We ran PBE on the sodium barium indium phosphide NaBaIn3P4 [P-43m] (remark: without LO-TO splitting) and found that its highest Γ-point phonon frequency is 347 cm^-1.
When the Ir-Au compound IrAu [Pm-3m] is calculated with BLYP, the average DOS within approximately ±0.2 eV of the Fermi level is 1.603 states/eV per atom and the mean Fermi velocity ⟨vF⟩ is 3.567 10⁵ m/s.
We ran vdW-DF-cx on the titanium tungsten carbide Ti5W3C4 [R3m] (+1% biaxial strain in the (0001) plane) and found that its average DOS within approximately ±0.4 eV of the Fermi level is 0.668 states/eV per atom.
We ran PBEsol on the cesium vanadium oxide CsVO2 [P4/mmm] (remark: not the ground state) and found that its average DOS within approximately ±0.2 eV of the Fermi level is 1.008 states/eV per atom, its mean Fermi velocity ⟨vF⟩ is 2.234 10⁵ m/s, its spin polarization near EF is 71.61 % and its highest spin magnetic moment among all atomic sites is 2.456 μ_B.
We ran r2SCAN+D3(BJ) on ReSTe [R3m] and found that its unit-cell parameter a is 3.279 Å, its unit-cell parameter c is 19.94 Å, its crystal density is 9.281 g/cc, its average nearest-neighbor distance is 2.494 Å, its smallest first-neighbour distance of rhenium is 2.357 Å and its distance from rhenium to the furthest atom in its first coordination sphere is 2.357 Å.
We ran PET-MAD-S 1.6 (machine-learned potential) on Rb2Cs2PBr [R-3m] and found that its average volume per atom is 49 A^3/atom.
When TiSiC2 [Cm] (Pm order with 50% unlike pairs) is calculated with rVV10 (remark: doubtful: it includes the strain energy of another functional's geometry), the energy relative to the R3m ordering is -0.027 meV atom⁻¹.
We ran r2SCAN on Na3OCl [Pm-3m] (+2% biaxial strain in the (001) plane, other dimensions held) (remark: without LO-TO splitting) and found that its highest Γ-point phonon frequency is 423 cm^-1.
When Pb3Se2Te [C2/m] (Immm order) is calculated with PET-OMat-S (machine-learned potential), the average volume per atom is 32 A^3/atom.
We ran LDA on the Mn-Al-Ga compound Mn2AlGa2 [Cmmm] and found that its net magnetization is 1.0 μB/atom.
When WMoSe2Te2 [P-6m2] is calculated with rSCAN (remark: doubtful: it includes the strain energy of another functional's geometry), the E_f is -0.4 eV atom⁻¹.
When the manganese sulfide MnS [R-3m] is calculated with PBEsol, the average volume per atom is 16 A^3/atom. Experimentally, MnS (F-43m) has a volume of 21.95 Å³/atom (diffraction).
We ran revPBE on ordered Zr0.25Ti0.75N [Pm-3m] (+2% uniaxial strain along [001]) and found that its average DOS within approximately ±0.2 eV of the Fermi level is 0.452 states/eV per atom, its strain energy is 4.754 meV atom⁻¹ and its uniaxial stress σ (positive in tension) is 7.811 GPa.
When ordered In0.75Ga0.25P [Cm] is calculated with PBEsol, the unit-cell parameter a is 13.53 Å, the lattice parameter b is 4.073 Å, the unit-cell parameter c is 7.073 Å, the crystal density is 4.655 g/cc, the average nearest-neighbor distance is 2.450 Å and the cell angle beta (conventional cell) is 99.91 degrees.
We ran PBE on sinoite (Si2N2O) (+2% uniaxial strain along [010]) and found that its average volume per atom is 12 A^3/atom. In the lab, unstrained Si2N2O (Cmc21) shows a volume of 11.81 Å³/atom (diffraction).
We ran PBEsol on the Ti-Mo-Al compound Ti3MoAl8 [Imm2] (-3% uniaxial strain along [100]) and found that its unit-cell parameter a is 3.792 Å, its lattice parameter b is 3.969 Å, its unit-cell parameter c is 24.27 Å, its crystal density is 4.141 g/cc, its average nearest-neighbor distance is 2.669 Å and its smallest first-neighbour distance of aluminum is 2.614 Å.